LDA gives Ta$_{3}$B$_{2}$Si (P$\bar{3}$m1) (uniaxially strained by +2.4% along [0001]) a cell length a of 3.213 Å, a unit cell dimension c of 8.949 Å, a density ρ of 12.29 g/cc, an average nearest-neighbor distance of 2.304 Å, a shortest Ta–neighbor distance in the first coordination shell of 2.217 Å and a distance from Ta to its farthest first-shell neighbor of 2.287 Å.

MACE-MPA-0 (machine-learned potential) predicts that NaTmO$_{2}$ (I4$_{1}$/amd) ((001) biaxial strain, ε = +1.5%) has a strain energy per atom of 4.188 meV atom⁻¹ and a direction-averaged in-plane stress σ$_{ip}$ (positive for tension) of 3.297 GPa.

vdW-DF-cx gives Zr$_{2}$TiMoSe$_{8}$ (P2/m) (uniaxially strained by -1.5% along [010]) (remark: doubtful: the average over energy may be far from the value at the Fermi level itself, and can even change the other way) an electronic DOS in a window of about ±0.4 eV centered on the Fermi energy of 0.456 states/eV per atom.

PET-OMAD-S (machine-learned potential) predicts that wurtzite SiGe (P6$_{3}$mc) (uniaxially strained by -2.4% along [11$\bar{2}$0]) has a strain energy per atom of 5.169 meV atom⁻¹ and a uniaxial stress (+ tensile, − compressive) of -3.242 GPa.

SevenNet-l3i5+D3(BJ) (machine-learned potential) gives NaLiTa$_{2}$O$_{6}$ (R32) a formation energy per atom of -2.70 eV atom⁻¹.

WC gives MnFeCo (I4mm) a net magnetization of 1.99 Bohr magnetons per atom.

GGA-PBE predicts that MnIrCoNi5 (Pmmm) has an electronic DOS in a window of about ±0.2 eV centered on the Fermi energy of 1.231 states/eV per atom, a DOS spin polarization near E$_{F}$ of -26.67 % and a max. atomic spin moment m$_{s}$ of 3.179 μB.

PBE+D3(BJ) predicts that 3C-silicon carbide has an average volume per atom of 10.3 Å³/atom. Experiment gives it a volume of 10.35 Å³/atom (diffraction).

GGA-PBEsol predicts that pyrochlore calcium pyrotantalate has an average volume per atom of 12.9 Å³/atom. When it is measured, the volume is 12.67 Å³/atom (diffraction).

GGA-PBE predicts that CrMoN$_{2}$ (P$\bar{3}$m1) ((11$\bar{2}$0) biaxial strain, ε = -2.25%) (remark: doubtful) has a cell length a of 2.759 Å, a unit cell dimension c of 5.274 Å, a density ρ of 8.241 g/cc, an average nearest-neighbor distance of 2.042 Å, a shortest Mo–neighbor distance in the first coordination shell of 2.136 Å and a distance from Mo to its farthest first-shell neighbor of 2.149 Å.

r²SCAN predicts that Hf$_{3}$SnO$_{8}$ (P$\bar{4}$m2) (external pressure of 6 GPa) has a volumetric change of -2.923 %.

GGA-PBEsol predicts that Ga$_{2}$AlAs$_{3}$ (Imm2) (+3% strain along the [010] axis, no transverse cell relaxation) has a lowest ω$_{opt}$(Γ) (< 0 if imaginary) of 76.21 cm⁻¹.

WC predicts that antifluorite Mg2Ge (Fm-3m) has an average volume per atom of 21.6 Å³/atom.

GGA-PBEsol gives a sheet of InS (on the lattice of InSe) an electron effective mass m* of 0.44 mₑ.

LDA predicts that FeCo$_{2}$Cu (P4/mmm) (with the lattice vectors of FeCo$_{2}$Pd) has a calculated electronic band gap of 0.00 eV.

GGA-PBEsol gives In$_{4}$BSc$_{3}$N$_{8}$ (P3m1) a m$_{h}$* (harmonic average over directions) of 0.490 mₑ.

GGA-PBEsol predicts that a nanosheet of GeSb$_{2}$SeTe$_{3}$ (in-plane strain: +1.2%, biaxial) (remark: doubtful) has an electron affinity χ of 5.01 eV.

SevenNet-l3i5 (machine-learned potential) predicts that Cd$_{4}$STe$_{3}$ (Pmm2) has a formation energy per atom of -0.50 eV atom⁻¹.

r²SCAN gives cassiterite (tin dioxide) (remark: without LO-TO splitting) an ω$_{max}$(Γ) of 763 cm⁻¹. Experimentally, it has a highest zone-centre phonon of 782 cm⁻¹ (rutile, single crystal, B2g).

MACE-MPA-0 (machine-learned potential) predicts that CuZr (Cm) ((010) biaxial strain, ε = -3%) has a strain energy per atom of 12.36 meV atom⁻¹ and a direction-averaged in-plane stress σ$_{ip}$ (positive for tension) of -3.940 GPa.

MACE-MPA-0 (machine-learned potential) predicts that rhombohedral Ba$_{2}$BiTaO$_{6}$ has an average volume per atom of 16.3 Å³/atom.

GGA-PBE gives SnSi$_{5}$Ge$_{6}$ (P$\bar{4}$m2) (+1.12% shear deformation between [110] and [001]) an average nearest-neighbor distance of 2.452 Å, a shortest Sn–neighbor distance in the first coordination shell of 2.607 Å and a distance from Sn to its farthest first-shell neighbor of 2.617 Å.

LDA gives GeSi5N8 (I-4) (+2.25% biaxial strain in the (100) plane, other dimensions held) a calculated lowest direct band-gap energy E$_{dir}$ of 3.205 eV.

GGA-PBE predicts that Si$_{8}$C$_{7}$Ge (Pm) ((100) biaxial strain, ε = -1%) has an electronic DOS in a window of about ±0.4 eV centered on the Fermi energy of 0.073 states/eV per atom, a strain energy per atom of 2.889 meV atom⁻¹ and a direction-averaged in-plane stress σ$_{ip}$ (positive for tension) of -3.993 GPa.

GGA-PBE predicts that MnVO4 (Cmmm) has a net magnetization of 0.52 Bohr magnetons per atom.

revTPSS gives AlB$_{3}$N$_{2}$As$_{2}$ (R3m) an electronic DOS in a window of about ±0.2 eV centered on the Fermi energy of 0.039 states/eV per atom.

GGA-PBEsol gives PbIrPAs (P3m1) (-2% biaxial strain in the (0001) plane) an average volume per atom of 23.3 Å³/atom.

GGA-PBEsol predicts that Zr$_{4}$CP$_{4}$ (I4/mmm) ((001) biaxial strain, ε = +0.75%) has a lowest ω$_{opt}$(Γ) (< 0 if imaginary) of 30.67 cm⁻¹.

SCAN predicts that a sheet of WTe2 (+0.75% biaxial strain in its plane) has an electron affinity χ of 3.75 eV.

GFN1-xTB (tight binding) predicts that Ti$_{2}$CN (R$\bar{3}$m) (uniaxially strained by -2.4% along [1$\bar{1}$00]) has a strain energy per atom of 5.463 meV atom⁻¹ and a uniaxial stress (+ tensile, − compressive) of -7.978 GPa.

GGA-PBEsol predicts that ScBAs$_{2}$ (P3m1) has an average volume per atom of 17.9 Å³/atom.

PBE+U gives RbNiAsO$_{4}$ (R$\bar{3}$) an average volume per atom of 16.0 Å³/atom.